Simulation summary

FePd5Zn4 in P4/mmm, no. 123 by DFT (r2SCAN) -> shear modulus 52.1 GPa, elastic modulus 141 GPa, ν 0.35, ρ 10.1 g cm⁻³, hydrostatic bulk modulus 156 GPa, elastic anisotropy index Aᵁ 2.1
CoCrRuO6 in P42nm, no. 102 by r²SCAN+U -> n(Co 3d) per atom summed over filled states 7.1, normalized first moment of the occupied Co 3d projected density of states about EF -2.97 eV, n(Cr 3d) per atom summed over filled states 4.0, normalized first moment of the occupied Cr 3d projected density of states about EF -3.26 eV, n(Ru 4d) per atom summed over filled states 5.7, normalized first moment of the occupied Ru 4d projected density of states about EF -4.04 eV
calcia (CaO) in Cmcm, no. 63 by DFT (r2SCAN) -> electron m* (∥ a) 0.42 m₀, me* along b 0.69 m₀, electron effective mass along c 0.70 m₀; vs lab value: CaO (phase not stated): electron mass = 0.68 m_e (700 to 800 K, polaron, Hall mobility), electron mass = 0.5 m_e (700 K, Hall mobility)
ZrRuPtIn in I-4m2 by DFT (r2SCAN) -> spectral position of the reflectivity minimum 500 nm, reflectivity at the dip wavelength 50 %
KAu(SO4)2 in P-1, no. 2 by DFT (r2SCAN) -> cell volume per atom 14.1 Å³ per atom; vs lab value: KAu(SO4)2 (C2/c): volume = 13.87 Å³/atom (diffraction)
ScPSe2S2 in P-1, no. 2 by r²SCAN+rVV10 -> effective hole mass at 11 degrees from the direction perpendicular to the a–c plane 0.73 m₀, hole effective mass at 12 degrees from the crystallographic c direction 1.9 m₀, effective hole mass along a direction 4° from the a axis 6.5 m₀
YZrZn10 in Pmmm, no. 47 by DFT (r2SCAN) -> spectral position of the reflectivity minimum 420 nm, reflectivity at the dip wavelength 51 %
C24H38N4NiO4P2S4 in P-1, no. 2 by r²SCAN+rVV10 -> saturation magnetic polarisation Js 0.029 T
Mg2InSi in P21/m, no. 11 by DFT (r2SCAN) -> PDOS(EF) of indium 5s orbitals per eV per atom of In 0.093, PDOS(EF) of indium 5p orbitals per eV per atom of In 0.38, PDOS(EF) of silicon 3p orbitals per eV per atom of Si 0.25
Ti2VIr2CuAl2 in P-4m2, no. 115 by DFT (r2SCAN) -> heat of formation -0.82 eV per atom
Rb2BeO2 in C2/m, no. 12 by DFT (r2SCAN) -> Bader partial charge averaged over Rb sites 0.82 e, Bader partial charge averaged over Be sites 1.72 e, Bader partial charge averaged over O sites -1.68 e
PdCu2 in C2/m by DFT (r2SCAN) -> DOS at the Fermi level 0.31 per eV per atom